Calculated properties

Formula & Space group & Case & Method & Remark & Result & measured \\
\hline
TiHfPb$_{2}$O$_{6}$ & I4/m & - & HSE06 hybrid DFT & doubtful: the step to a band edge, which was taken from another method's bands, may not hold here & calculated smallest direct gap 3.755 eV & - \\
AlRu$_{3}$W$_{3}$Si$_{2}$ & P$\bar{6}$2m & at p = 8 GPa & AM05 & - & total density of states (TDOS) at E$_{F}$ 0.774 states/eV per atom & - \\
K2NbBiO6 & Fm-3m & - & DFT (PBEsol) & - & cell volume per atom 14 Å³/atom & - \\
CdSe & Fm-3m & started as Pmmn & WC & doubtful & mean density of states in a window of roughly ±0.4 eV centred on E$_{F}$ 0.186 states/eV per atom & - \\
MoSBr & F$\bar{4}$3m & - & DFT (PBE) & - & calculated smallest direct gap 0.780 eV & - \\
Cr$_{2}$MgSe$_{4}$ & Fd$\bar{3}$m & - & DFT (PBE) & - & calculated density 4.741 g/cm^3; mean distance to the closest neighbouring atom 2.558 Å; lattice parameter a 10.76 Å; average distance from the Mg site to its 4 nearest neighbors 2.573 Å & - \\
AlGaN$_{2}$ & P4/mmm & ε$_{biax}$ = +1.6% in the (001) plane, all other strains zero & PBE0@PBE & - & calculated bandgap energy 2.9 eV & - \\
Li2TaNbO6 & R3 & - & DFT (PBE) & doubtful & electron effective mass 1.43 mₑ & - \\
PtNi3 & Cmmm & - & DFT (PBEsol) & - & mean density of states in a window of roughly ±0.2 eV centred on E$_{F}$ 1.602 states/eV per atom; mean Fermi speed 2.405 10⁵ m/s; spin polarization around the Fermi energy -67.58 %; largest single-site spin moment (m$_{max}$) 0.753 Bohr magnetons; polarization-averaged intraband plasma energy 6.216 eV; (ρλ)_avg over directions 4.982 10⁻¹⁶ Ω m² & - \\
SnS2 & Fd-3m & - & HSE06@PBE & - & calculated smallest direct gap 2.104 eV & SnS2 (P-3m1): smallest direct gap = 2.88 eV (optical measurement) \\
Hf$_{3}$SrBa$_{2}$O$_{9}$ & P$\bar{3}$m1 & - & HSE06 hybrid DFT & - & calculated bandgap energy 5.1 eV & - \\
A15 AuTa$_{3}$ & - & - & DFT (PBEsol) & - & mean density of states in a window of roughly ±0.2 eV centred on E$_{F}$ 1.410 states/eV per atom & - \\
Hg4SeTe3 & R3m & - & DFT (PBEsol) & - & calculated density 7.909 g/cm^3; mean distance to the closest neighbouring atom 2.760 Å; lattice parameter a 4.547 Å; c lattice constant 44.48 Å; average distance from the Hg site to its 4 nearest neighbors 2.784 Å & - \\
Ru$_{2}$SrBaO$_{6}$ & Imm2 & +2.4% (001) biaxial strain & TPSS & - & net magnetization 0.4 μB/atom & - \\
RuWCN & Pmm2 & on the lattice of TaWCN & DFT (PBEsol) & - & mean density of states in a window of roughly ±0.2 eV centred on E$_{F}$ 0.886 states/eV per atom; mean Fermi speed 2.770 10⁵ m/s & - \\
Pb3Si2C & I-4m2 & - & DFT (PBE) & - & mean density of states in a window of roughly ±0.2 eV centred on E$_{F}$ 0.200 states/eV per atom; Voigt–Reuss–Hill shear modulus 27.25 GPa; VRH Young's modulus 69.12 GPa; elastic stiffness coefficient c$_{11}$ 86.57 GPa; elastic stiffness coefficient c$_{12}$ 26.91 GPa; elastic stiffness coefficient c$_{13}$ 36.18 GPa & - \\
MnFe2Ge & R-3m & -3% biaxial strain in the (0001) plane & DFT (PBE) & doubtful & calculated bandgap energy 0.0 eV & - \\
Ca3SiO & Imma & - & HSE06 hybrid DFT & - & calculated bandgap energy 0.6 eV & band gap = 0.87 eV (powder, diffuse reflectance) \\
NbSe$_{2}$ & - & ultrathin sheet & r2SCAN meta-GGA & - & electron work function 5.0 eV & - \\
AlGa$_{2}$P$_{3}$ & Imm2 & - & SevenNet-l3i5 (machine-learned potential) & - & K$_{0}$ 78 GPa & - \\
CuZr & Pm-3m & - & r2SCAN meta-GGA & - & cell volume per atom 17 Å³/atom & - \\
WTeSe & - & ultrathin sheet & Stillinger-Weber (force field) & without LO-TO splitting & highest Γ-point phonon frequency 339 cm⁻¹ & - \\
AlGa$_{3}$Se$_{6}$ & R3 & - & DFT (PBEsol) & - & cell volume per atom 21 Å³/atom & - \\
Sr$_{2}$BaO$_{3}$ & P$\bar{3}$m1 & under uniaxial strain of -1% in the [0001] direction & SevenNet-l3i5 (machine-learned potential) & - & lowest Γ-point phonon frequency excluding acoustic modes (imaginary reported as negative) 66.70 cm⁻¹ & - \\